First-principles data

formula  symmetry  system  expt.  method  remark  electron affinity χ [eV]
LiI  Fm-3m  (110) surface, 6.3 Å film  LiI (Fm-3m): electron affinity 1.4 eV  LAK  -  2.06
M'-YTaO4  P2/c  (010) surface, 16.3 Å film  -  HSE06@PBE  -  2.81
trigonal WSSe  P-3m1  two-dimensional structure, 1 layer  -  PBE+D3(BJ)  doubtful  3.24
wurtzite GaN  P63mc  (10-10) surface, 5.5 Å film  electron affinity 4.06 eV ((10-10) face, scanning tunnelling spectroscopy in vacuum)  DFT (PBE)  -  4.22
Bi2S3  R-3m  sheet, 2 layers  -  DFT-LDA  -  5.64
monoclinic AlBN2  Cm  (010)-oriented surface, 8.2 Å film  -  HSE06@PBE  -  2.37
trigonal CdHgSTe  P3m1  (11-20)-oriented surface, 8.9 Å film  -  PBEsol+D3(BJ)  -  4.52
SrCd2Sb2  -  (11-20)-oriented film, about 9 Å thick, with As for the outermost Sb  -  DFT (PBEsol)  -  3.32
In2AlAsSb2  P3m1  (11-20) surface, 4.4 Å film  -  DFT (PBE)  -  3.46
trigonal Cd2ZnTe3  P3m1  (11-20)-oriented surface, 4.6 Å film  -  rev-vdW-DF2  -  3.69
monoclinic ordered WS0.5Se1.5  C2/m  two-dimensional structure, 2 layers  -  HSE06@PBE  -  3.22
monoclinic ordered InTe0.5Se0.5  Cm  two-dimensional structure, 1 layer  -  HSE06@PBE  doubtful  3.89
vacancy-ordered double perovskite cesium tellurium chloride  Fm-3m  (111)-oriented surface, 6.2 Å film  -  DFT (PBE)  -  3.28
galena (lead sulfide)  Fm-3m  (001)-oriented surface, 11.8 Å film  PbS (Fm-3m): electron affinity 4.6 eV (300 K)  TPSS  -  3.09
CaH2O2  -  neutral V(O) defect in a sheet, 35-atom cell  -  r2SCAN meta-GGA  doubtful  0.99
hexagonal K2Be2AsP  P-6m2  (11-20)-oriented surface, 5.7 Å film  -  HSE06@PBE  -  2.17
trigonal ordered Mg0.5Zn0.5Se  P3m1  (11-20)-oriented surface, 8.2 Å film  -  DFT (PBE)  -  3.57
GeBi2Te4  R-3m  sheet, 2 layers  -  DFT-LDA  -  4.36
GaTeCl  Pnnm  sheet, 3 layers  -  PBE0@PBE  -  3.69
trigonal HgZnSSe  P3m1  (11-20)-oriented surface, 8.1 Å film  -  optB88-vdW  -  4.68
monoclinic NbS2Cl2  C2/m  two-dimensional structure, 1 layer  -  optB88-vdW  -  4.18
BaPbSSe  R3m  (11-20) surface, 6.8 Å film  -  HSE06@PBE  -  2.68
Sb2O2BrI  P4mm  sheet, 1 layer  -  HSE06 hybrid DFT  doubtful  4.96
wurtzite gallium phosphide  -  (11-20)-oriented surface, 7.8 Å film  GaP (cubic, F-43m): electron affinity 4 eV  DFT (PBE)  -  3.80